Calculated properties

We ran DFT (PBEsol) on PbMoF$_{6}$ (space group R-3, rhombohedral) and found that its bulk modulus is 5 GPa. We ran HSE06 hybrid DFT on SrAuF5 (space group P-1) and found that its bulk modulus is 17 GPa. When Ga5PAsSb3 (space group R3m) is calculated with PET-OMat-S (machine-learned potential), the bulk modulus is 51 GPa. When V$_{2}$Al (space group I4/mmm, tetragonal) is calculated with r2SCAN meta-GGA, the bulk modulus is 161 GPa. When Li2TiI6 (space group R-3) is calculated with rVV10, the bulk modulus is 18 GPa. We ran N12 on Cs$_{2}$Rb$_{6}$Te$_{3}$Se (space group Fmm2, orthorhombic) and found that its bulk modulus is 11 GPa. We ran DFT (PBEsol) on Co2AlGe2 (space group P-3m1) and found that its bulk modulus is 157 GPa. When KSnH (space group P2$_{1}$/m, monoclinic) is calculated with DFT (PBEsol), the bulk modulus is 16 GPa. We ran DFT (PBEsol) on SrAg2S2 (space group I4/mmm) and found that its bulk modulus is 69 GPa. We ran DFT (PBEsol) on CsRb2ScP2O8 (space group P-3m1) and found that its bulk modulus is 67 GPa. When Be$_{2}$Zn$_{2}$STe$_{3}$ (space group P-4m2, tetragonal) is calculated with DFT (PBEsol), the bulk modulus is 61 GPa. We ran PET-OMat-S (machine-learned potential) on Hg$_{3}$Zn$_{3}$S$_{4}$Te$_{2}$ (space group Cm, monoclinic) and found that its bulk modulus is 48 GPa. We ran MACE-MPA-0 (machine-learned potential) on Y$_{3}$Pt$_{2}$CuAl$_{3}$ (space group P-62m, hexagonal) and found that its bulk modulus is 93 GPa. We ran rVV10 on Hg3As2BrCl (space group P1) and found that its bulk modulus is 23 GPa. When Cu$_{2}$HfS$_{3}$ (space group P2$_{1}$/m, monoclinic) is calculated with DFT (PBEsol), the bulk modulus is 59 GPa. We ran PET-OMAD-S (machine-learned potential) on Al4N3P (space group Pm) and found that its bulk modulus is 152 GPa. When NaSr$_{2}$AcTe$_{3}$Se (space group Pm, monoclinic) is calculated with MACE-MPA-0 (machine-learned potential), the bulk modulus is 32 GPa. We ran DFT (PBEsol) on AlPOTe$_{3}$ (space group P1, triclinic) and found that its bulk modulus is 19 GPa. We ran PET-MAD-S 1.6 (machine-learned potential) on Ba$_{4}$Pb$_{2}$BiAsSb$_{2}$ (space group Pm, monoclinic) and found that its bulk modulus is 26 GPa. When Al$_{4}$As$_{3}$Sb (space group R3m, rhombohedral) is calculated with DFT (PBEsol), the bulk modulus is 66 GPa. When Ta$_{4}$TiN$_{5}$ (space group P-6m2, hexagonal) is calculated with DFT (PBEsol), the bulk modulus is 342 GPa. We ran DFT (PBEsol) on gamma-CuI (space group F-43m, cubic) (at a pressure of 0.5 GPa) and found that its bulk modulus is 53 GPa. Measurements on CuI (F-43m) find a bulk modulus of 36.6 GPa (powder, high-pressure neutron diffraction). When Ti2MoAl2 (space group C2/m) is calculated with PET-MAD-S 1.6 (machine-learned potential), the bulk modulus is 128 GPa. When HgMg$_{2}$S$_{2}$Se (space group R3m, rhombohedral) is calculated with HISS+SOC, the bulk modulus is 59 GPa. We ran PET-OMat-S (machine-learned potential) on Ir$_{2}$Si (space group Fm-3m, cubic) and found that its bulk modulus is 253 GPa. We ran PET-OMat-S (machine-learned potential) on MgPd2Ag (space group Fm-3m) and found that its bulk modulus is 111 GPa. We ran MACE-MPA-0 (machine-learned potential) on Sr$_{4}$OSe$_{3}$ (space group Pmmm, orthorhombic) and found that its bulk modulus is 47 GPa. When Hg$_{2}$Cd$_{2}$Se$_{3}$Te (space group P-4m2, tetragonal) is calculated with DFT-LDA, the bulk modulus is 55 GPa. When CaMg$_{2}$Au$_{3}$ (space group P4/mmm, tetragonal) is calculated with HSE06 hybrid DFT, the bulk modulus is 71 GPa. When ZrTaRu2 (space group P4/mmm) is calculated with HSE06 hybrid DFT, the bulk modulus is 225 GPa. When TiW (space group P4/nmm, tetragonal) is calculated with r2SCAN meta-GGA, the bulk modulus is 183 GPa. When Mo$_{2}$PtAg (space group Pmm2, orthorhombic) is calculated with DFT (PBEsol), the bulk modulus is 250 GPa.